r2SCAN+rVV10 gives a sheet of CdI2-type SnSe2 (1-layer-thick film) an electron affinity of 5.26 eV. In experiments on SnSe2 (P-3m1), the electron affinity is 5.18 eV (n-type).
PBEsol gives a (110) slab of InN (F-43m, No. 216) (film thickness 7.1 Å) an electron affinity of 4.71 eV. Measurements on InN (P63mc) find an electron affinity of 5.8 eV.
LDA predicts that a (110) slab of B1 CaSe (film thickness 10.4 Å) has an electron affinity of 2.85 eV. As measured, CaSe (Fm-3m) has an electron affinity of 2.32 eV (temperature dependence of conductivity and thermionic emission).
r2SCAN gives a sheet of GeSb2Te4 (remark: doubtful) an electron affinity of 4.06 eV.
HSE06@PBE predicts that a (11-20) slab of AlBNAs (R3m, No. 160) (film thickness 9.8 Å) has an electron affinity of 3.63 eV.
WC gives a (010) slab of ordered Zr0.5Ti0.5O2 (P2_12_12, No. 18) (film thickness 10.3 Å) an electron affinity of 3.80 eV.
PBEsol predicts that a (100) slab of Pb2SnSe2Te (Immm, No. 71) (film thickness 8.7 Å) has an electron affinity of 3.91 eV.
LDA predicts that a (010) slab of marcasite-type FeP2 (film thickness 11.2 Å) (remark: doubtful) has an electron affinity of 5.37 eV.
HSE06@PBE gives a (110) slab of CsCl-type KCl (film thickness 8.1 Å) an electron affinity of 1.18 eV. As measured, KCl (Fm-3m) has an electron affinity of 0.6 eV (published photoelectric threshold minus luminescence-excitation gap).
HSE06+D3(BJ) gives a (11-20) slab of ordered AlP0.75As0.25 (R3m, No. 160) (film thickness 9.8 Å) an electron affinity of 4.43 eV.
HSE06@PBE gives the (010) surface of BaSe2 (C2/c) (7.2 Å film) an electron affinity of 2.74 eV.
HSEsol gives the (010) surface of HfTiO4 (P21/m) (7.7 Å film) an electron affinity of 3.15 eV.
r2SCAN predicts that a sheet of Sb4SeTe5 (C2/m) (1 layer) has an electron affinity of 4.25 eV.
PBE predicts that a (001) slab of tetragonal scheelite VBiO4 (film thickness 8.7 Å) has an electron affinity of 5.28 eV.
HSE06@PBE gives a (010) slab of HgCdMgTe3 (Imm2, No. 44) (film thickness 4.6 Å) an electron affinity of 3.44 eV.
PBE gives a (010) slab of ordered Ga0.5Al0.5P (Pmc2_1, No. 26) (film thickness 20.2 Å) an electron affinity of 4.08 eV.